We ran MACE-MPA-0 (machine-learned potential) on Sn₃CuNi₃ (space group Cm, monoclinic) and found that its lowest optical phonon at the zone centre (negative if imaginary) is 58.17 cm⁻¹.

We ran DFT (LDA) on NiSbO₂ (space group C222₁, orthorhombic) (collinear AFM, moments changing sign from one (001) plane to the next) (remark: doubtful: it includes the strain energy of another functional's geometry) and found that its energy relative to the ferromagnetic start is 51.21 meV per Ni atom.

Experiment gives SnO2 (P42/mnm) a band gap of 3.5 eV (n-type electrode). We ran HSE03 on rutile tin dioxide and found that its calculated band gap is 2.42 eV.

When TiPd (space group Pm-3m, cubic) (under an applied pressure of 16 GPa) is calculated with DFT (r2SCAN), the density of states within about 0.2 eV of the Fermi level is 1.339 states/eV per atom, the mean Fermi velocity is 4.068 10⁵ m/s, the elastic constant C11 is 202.4 GPa, the elastic constant C12 is 250.1 GPa and the elastic constant C44 is 61.80 GPa.

When CdHg₃S₂Se₂ (space group Cmm2, orthorhombic) is calculated with PET-MAD-S 1.6 (machine-learned potential), the shear modulus (Hill average) is 13.41 GPa, the Young's modulus (Hill average) is 36.97 GPa, the Poisson's ratio (Hill average) is 0.378, the longitudinal speed of sound in a polycrystal is 3.123 km/s, the transverse speed of sound in a polycrystal is 1.383 km/s and the elastic Debye temperature is 153.6 K.

We ran DFT (LDA) on PdMg₂O₄ (space group Cmmm, orthorhombic) and found that its hole mass (harmonic mean over directions) is 1.836 m_e.

We ran DFT (r2SCAN) on Cu₂FeMnTe₄ (space group P-42m, tetragonal) and found that its formation energy is -0.23 eV/atom.

We ran vdW-DF3-opt2 on SnCa₆Sr₆Si₅ (space group P-6, hexagonal) (biaxially strained by +0.75% in the (0001) plane) and found that its volume is 30.5 Å³/atom.

Measurements on CF4 (C2/c) find a volume of 13.32 Å³/atom (diffraction). We ran PBEsol+D3 on CF₄ (carbon tetrafluoride) (space group Fdd2, orthorhombic) and found that its volume is 12.4 Å³/atom.

When Sn₂CuAu₇Ag (space group Cm, monoclinic) (-1.5% uniaxial deformation along [100]) is calculated with DFT (r2SCAN), the volume is 18.7 Å³/atom.

When Zn₂MgCa₃N₂Sb₂ (space group Pm, monoclinic) (at the lattice parameters of Ca₃MgZn₂N₂As₂) is calculated with vdW-DF3-opt1, the density of states within about 0.2 eV of the Fermi level is 0.121 states/eV per atom.

We ran rVV10 on Ga₃Au₃Se₄Te₂ (space group Cm, monoclinic) (at the lattice parameters of In₃Ga₃Se₄Te₂) and found that its density of states within about 0.4 eV of the Fermi level is 0.381 states/eV per atom.

When ZnSrGeSe₄ (space group Ama2, orthorhombic) is calculated with DFT (r2SCAN), the density is 4.722 g/cm³, the mean distance to the nearest neighbour is 2.492 Å, the lattice constant a is 10.93 Å, the lattice constant b is 10.81 Å, the lattice constant c is 6.443 Å and the mean distance from the Zn site to its 4 nearest neighbours is 2.482 Å.

When SiI₃At (space group Pmn2₁, orthorhombic) is calculated with HSE06+D3, the volume is 48.9 Å³/atom.

We ran DFT (r2SCAN) on BiLuLa₃Sb₃ (space group Amm2, orthorhombic) (biaxially strained by -0.75% in the (001) plane) and found that its longest distance from Bi to its first shell of neighbours is 3.332 Å and its strain normal to the (001) plane is 0.536 %.

We ran rVV10 on C₄H₉NO₄Se (space group Pc, monoclinic) (under an applied pressure of 1.5 GPa) and found that its volume is 9.2 Å³/atom.

We ran hybrid DFT (HSE06) on A15 Cr₃Ge (remark: doubtful: it includes the strain energy of another functional's geometry) and found that its formation energy is 0.72 eV/atom.

When ScAgLi2 (space group Fm-3m) (on the lattice of ScAgZn2) is calculated with MS0, the density of states within about 0.2 eV of the Fermi level is 1.222 states/eV per atom and the mean Fermi velocity is 2.763 10⁵ m/s.

We ran DFT (PBEsol) on Mn₂CaP₂ (space group I4/mmm, tetragonal) and found that its net magnetic moment is 0.41 μB/atom.

We ran DFT (PBEsol) on MgLi₂I₄ (space group Cmmm, orthorhombic) and found that its elastic Debye temperature is 177.4 K.

We ran MACE-MPA-0 (machine-learned potential) on Al₇Co₂Ru₂ (space group C2/m, monoclinic) (remark: doubtful: it relaxed to a cell whose proportions differ from the given one's by over 8%) and found that its formation energy is -0.49 eV/atom.

When Mo₃WS₄Se₂Te₂ (space group P3m1, trigonal) (P3m1-type order, 8% pairs of dissimilar atoms) is calculated with rev-vdW-DF2, the energy relative to the P3m1 order with 0% unlike pairs is -1.269 meV/atom.

When CuNi₆Ge (space group P-6m2, hexagonal) (+2% uniaxial deformation along [1-100]) is calculated with DFT (PBEsol), the net magnetic moment is 0.19 μB/atom.

We ran r2SCAN+rVV10 on BaCaMnO4 (space group I4mm) (+1.5% uniaxial strain along [001], other dimensions held) and found that its largest spin moment on one atom is 2.551 μB.